DFT results

When NbMoSe4 (Pmma) is calculated with PBE+D3(BJ), the atomic volume is 20 Å^3/atom.
We ran GGA-PBEsol on YTaO4 (P21) and found that its atomic volume is 12 Å^3/atom. Experiment gives YTaO4 (P2/c) a volume of 12.21 Å³/atom (diffraction).
We ran GGA-PBEsol on 4H-Ge (P63/mmc) and found that its atomic volume is 23 Å^3/atom. Experimentally, Ge (Fd-3m) has a volume of 22.63 Å³/atom (diffraction).
When SrEuSi2Ge2 (Imm2, orthorhombic) is calculated with GGA-PBEsol, the atomic volume is 22 Å^3/atom.
When 1T-PtSSe is calculated with PBE+D3(BJ), the atomic volume is 18 Å^3/atom.
When Na2LiF3 (P-3m1, trigonal) is calculated with WC, the atomic volume is 11 Å^3/atom.
We ran GGA-PBEsol on BAlAs2 (P3m1, trigonal) and found that its atomic volume is 18 Å^3/atom.
When InAlO3 (R3, rhombohedral) is calculated with GGA-PBEsol, the atomic volume is 11 Å^3/atom.
We ran GGA-PBE on Pb6S5Te (P2/m, monoclinic) and found that its atomic volume is 28 Å^3/atom.
We ran PET-OMat-S (machine-learned potential) on Sc4As3P (Pm-3m) and found that its atomic volume is 20 Å^3/atom.
When Au3Cd2 (C2/m, monoclinic) is calculated with PW91, the atomic volume is 19 Å^3/atom.
When TiIrSi2 (P21/m) is calculated with GGA-PBEsol, the atomic volume is 14 Å^3/atom.
We ran GGA-PBEsol on MgHgO2 (P3m1, trigonal) and found that its atomic volume is 14 Å^3/atom.
When LuScGe2O7 (C2) is calculated with MACE-MPA-0 (machine-learned potential), the atomic volume is 13 Å^3/atom.
When HfZrCrN3 (I4mm, tetragonal) is calculated with PET-OMat-S (machine-learned potential), the atomic volume is 11 Å^3/atom.
When TaNbWSe6 (Cm, monoclinic) is calculated with PBE+D3(BJ), the atomic volume is 21 Å^3/atom.